First-principles data

With r2SCAN+rVV10, we obtain for the tetragonal ordered Mg0.2Hg0.8Te (100) surface in I-4m2 (6.9 Å film) an ionization energy of 5.07 eV.
Experimentally, GeSe (orthorhombic (GeS-type, Pnma)) has an ionisation energy of 5.47 eV (photoemission). Calculations on a nanosheet of alpha-GeSe (3 layers) with HSE06@PBE yield an ionization energy of 5.01 eV.
Calculations on the trigonal Al3P2As (11-20) surface in P3m1 (7.9 Å film) with AM05 yield an ionization energy of 5.38 eV.
With DFT-PBEsol, we obtain for the trigonal ordered Cd0.25Zn0.75O (11-20) surface in P3m1 (8.2 Å film) an ionization energy of 5.92 eV.
Calculations on a nanosheet of monoclinic ordered Hf0.75Zr0.25Se2 in C2/m (1 layer) with r2SCAN+D3(BJ) yield an ionization energy of 5.91 eV.
Calculations on the monoclinic PbZnS2 (010) surface in Cm (7.6 Å film) with PBE0@PBE (remark: doubtful: the cells may differ in a second way, such as a distortion that only some of them made, so their differences needn't come from the stated change) yield an ionization energy of 6.16 eV.
In experiments on PbS (Fm-3m), the ionisation energy is 5 eV (photoemission threshold). Calculations on the B1 PbS (001) surface (18.1 Å film) with HSE06@PBE yield an ionization energy of 4.83 eV.
Calculations on the rhombohedral LiBiO3 (11-20) surface in R-3c (8.2 Å film) with DFT-PBE yield an ionization energy of 7.21 eV.
Calculations on the trigonal TiSiC2 (11-20) surface in P3m1 (8.0 Å film) with revPBE yield an ionization energy of 4.27 eV.
Calculations on a sheet of Sb2SeTe2 in R3m (1 layer) with DFT (LDA) (remark: doubtful) yield an ionization energy of 5.20 eV.
With PBE+D3(BJ), we obtain for a nanosheet of monoclinic BiSbTe3 in Cm (1 layer) an ionization energy of 5.09 eV.
With DFT-PBEsol, we obtain for a nanosheet of MoSTe (remark: doubtful) an ionization energy of 4.48 eV.
With PBE+D3(BJ), we obtain for a nanosheet of rhombohedral SnZnSe2 in R3m (2 layers) (remark: doubtful) an ionization energy of 4.57 eV.
Calculations on the (110) surface of zinc-blende BP in F-43m (9.6 Å film) with HSE06@PBE yield an ionization energy of 6.01 eV.
With TPSS, we obtain for a sheet of ZrSnS4 in P2/m (1 layer) an ionization energy of 6.62 eV.
With HSE06@PBE, we obtain for the (11-20) surface of ferroelectric LiNbO3 in R3c (10.4 Å film) an ionization energy of 7.86 eV.